monoclinic Pd₂Ag₅ (C2/m), Pd_Ag[0] center (site 1 of 3), 28-atom supercell by r2SCAN+SOC → density of states within about 0.4 eV of the Fermi level 0.266 states/eV per atom
tetragonal La₂Cd₂PSbO₂ (P4mm), V_La[0] center (site 1 of 2), 32 atoms per supercell, pure elements as reference by r2SCAN (remark: doubtful) → formation energy 7.2 eV
rhombohedral Al₆C₃N₂ (R-3m) by HSE06 → calculated gap between filled and empty levels 0.440 eV
rhombohedral Ta₃Ru₄Al (R-3m) by MACE-MPA-0 (machine-learned potential) → bulk modulus 253 GPa
tetragonal Mg₂CdZnO₄ (P4/mmm), V_Mg[0] center (site 2 of 2), 32-atom supercell by MS0 (remark: doubtful: the moment doesn't fit the electron count, so bands are partly filled on this k-mesh) → net spin moment of the cell 1.13 μB, largest spin moment on one atom 0.122 μB
tetragonal HfCoSi (P4/nmm), (100) surface plane, film 11.1 angstroms in thickness by r2SCAN+rVV10 → work function 4.1 eV
tetragonal Pt₂Ni₃ (I4/mmm) by r2SCAN → formation energy 0.0 eV per atom
orthorhombic Ga₂Al₂P₃As (Cmm2) by PET-OMat-S+D3(BJ) (machine-learned potential) → elastic Debye temperature 429.8 K
α-PbO2-type germania, P_O center, 1/16 substitution by r2SCAN → substitution energy 7.3 eV
tetragonal AuGaSe₂ (P4₂/m), I_Se center, 1/16 substitution by HSE06 → lattice constant a 6.520 Å, lattice constant c 6.463 Å, mean distance from the doped site to its 3 nearest neighbours 2.820 Å, change in volume per atom 0.571 %
monoclinic La₄RuAu (C2/c), (100) surface plane, film 8.3 angstroms in thickness by r2SCAN → mean distance to the nearest neighbour 2.823 Å, distance between the film's outermost nuclei 7.099 Å, shortest distance between two atoms 2.752 Å
triclinic Fe₄Pt₃Pd (P-1) by r2SCAN → lattice constant a 3.881 Å, lattice constant b 4.607 Å, lattice constant c 7.137 Å, density 13.70 g/cm³, mean distance to the nearest neighbour 2.651 Å, mean distance from Pd to its 12 nearest neighbours 2.700 Å
monoclinic ZrMoS₂Te₂ (Cm) by HSE06+D3(BJ) (remark: doubtful: it includes the strain energy of another functional's geometry) → formation energy -0.9 eV per atom
cubic Sc₃TiCo₁₆Au₄ (P-43m) by PBEsol → formation energy -0.2 eV per atom
Pd2AgZn (Fm-3m) by PBEsol → density of states within about 0.4 eV of the Fermi level 0.229 states/eV per atom
rhombohedral SrCaNI (R3m), Caᵢ[0] center, 28-atom supercell by r2SCAN+rVV10 → calculated widest gap near the Fermi level 1.675 eV, calculated gap between filled and empty levels 0.000 eV
tetragonal BaSrBiF₂ (I4mm) by PBEsol → density of states within about 0.4 eV of the Fermi level 0.178 states/eV per atom
tetragonal Sr₂Cu₂ZnO₂S₂ (I4/mmm), (100) surface plane, film 6.0 angstroms in thickness by r2SCAN → surface energy 0.9 J/m²
orthorhombic Zr₂TiIr₂In₃ (Amm2), Ta_Zr center, 1/6 substitution by PET-MAD-S 1.6 (machine-learned potential) → substitution energy 1.4 eV
tetragonal CrCoPt₂ (I4/mmm) by PBEsol (remark: not the ground state) → volume 13 Å³ per atom; vs measured: CrCoPt2 (P4/mmm): volume = 13.66 Å³/atom (diffraction)
Pt2Si (P31m), Ni substituting for Pt (11-fold site), 1 in 18 by SevenNet-l3i5 (machine-learned potential) → substitution energy 0.2 eV
KIrS₂, thin film exposing the (11-20) face, ca. 11 Å thick, in the ordered crystal's own setting by optPBE-vdW → calculated band gap 0.5 eV
tetragonal MgZn₂SSe₂ (I-4m2) by HSE06 → calculated widest gap near the Fermi level 2.958 eV, calculated gap between filled and empty levels 2.958 eV
hexagonal HfFe₆Sn₆ (P6/mmm), (10-11) surface plane, film 8.1 angstroms in thickness by mBEEF (remark: not the ground state) → magnetic moment 1.2 μB per atom
monoclinic Cu₂HgGeSSe₃ (Cm), (010) surface plane, film 12.1 angstroms in thickness by HSE12s → calculated band gap 1.4 eV
orthorhombic NbPdGe (Pnma) by HSE06 → calculated band gap 0.0 eV
rhombohedral SrCaNF (R3m), (11-20) surface plane, film 9.0 angstroms in thickness by HSE06 → ionization energy 2.9 eV
BaHfAs2 (R-3m), neutral Hf-on-Ba antisite, 28-atom cell, from the pure elements by OFR2 (remark: doubtful: it includes the strain energy of another functional's geometry) → formation energy 2.5 eV
cubic Cs₂TlRuF₆ (Fm-3m), (110) surface plane, film 13.0 angstroms in thickness by mBEEF → largest spin moment on one atom 0.892 μB
trigonal Sc₃HfC₂S₂ (P3m1) by PET-OMat-S (machine-learned potential) → elastic constant C44 96.92 GPa, Poisson's ratio (Hill average) 0.208, longitudinal speed of sound in a polycrystal 6.947 km/s, transverse speed of sound in a polycrystal 4.220 km/s, elastic Debye temperature 559.6 K
orthorhombic MgHg₂Se₃ (Imm2) by PBEsol → shear modulus (Hill average) 14.09 GPa, Young's modulus (Hill average) 38.60 GPa, Poisson's ratio (Hill average) 0.370, longitudinal speed of sound in a polycrystal 3.222 km/s, transverse speed of sound in a polycrystal 1.464 km/s, elastic Debye temperature 162.0 K
Nb13Pd3 (Amm2), Hf substituting for Nb (site 5 of 7), 1 in 26 by r2SCAN+rVV10 → substitution energy 0.0 eV